Simulation summary

DFT-r2SCAN gives AlLiO2 (P-4m2) a K_0 of 118 GPa.

r2SCAN+U gives ScNi2BiO6 (R3) a K_0 of 171 GPa.

DFT-r2SCAN gives Tm5H4F11 (P-3m1) a K_0 of 75 GPa.

DFT-r2SCAN predicts that ZrSn2O6 (Pca21) has a K_0 of 187 GPa.

DFT-r2SCAN gives Mn7KO12 (Im-3) a K_0 of 212 GPa.

r2SCAN+rVV10 predicts that AlSi2Se6 (I-42d) has a K_0 of 28 GPa.

DFT-PBEsol gives Cr2U2C3 (C2/m) a K_0 of 244 GPa.

DFT-r2SCAN predicts that MgBiSbTeO8 (C2) has a K_0 of 128 GPa.

DFT-r2SCAN gives chalcopyrite MgSiN2 a K_0 of 188 GPa. In the lab, MgSiN2 (Pna21) shows a bulk modulus of 184 GPa (powder).

DFT (LDA) predicts that La2SnH (P4/nmm) has a K_0 of 60 GPa.

r2SCAN+rVV10 predicts that Sb3Se4 (C2/m) has a K_0 of 31 GPa.

DFT-PBEsol gives Ta3Os (P4/mmm) a K_0 of 259 GPa.

DFT-r2SCAN gives Al (P63/mmc) a K_0 of 93 GPa. Measurements on Al (Fm-3m) find a bulk modulus of 70 GPa (approximate).

DFT-r2SCAN predicts that NiNd4Si3O13 (P63) has a K_0 of 139 GPa.

DFT-r2SCAN gives MoTi3 (Immm) a K_0 of 135 GPa.

r2SCAN+rVV10 predicts that kyawthuite (BiSbO4) (C2/c) has a K_0 of 111 GPa.

DFT-r2SCAN predicts that Ru4ZnSi3 (P4/mmm) has a K_0 of 264 GPa.

DFT-r2SCAN predicts that Sc2SbN (P63/mmc) has a K_0 of 119 GPa.

DFT-r2SCAN predicts that Ga3CdAc (I-4m2) has a K_0 of 67 GPa.

DFT-r2SCAN gives AlMg2B6 (P6/mmm) a K_0 of 169 GPa.

r2SCAN+rVV10 predicts that BeCdS2 (I-42d) has a K_0 of 79 GPa.

DFT-r2SCAN gives ordered Hf0.75Ti0.25Ru (Im-3m) a K_0 of 212 GPa.

DFT-r2SCAN predicts that Mg7Sc3N2 (P-3m1) has a K_0 of 62 GPa.

DFT-r2SCAN predicts that OsLuSi3 (I4mm) has a K_0 of 138 GPa.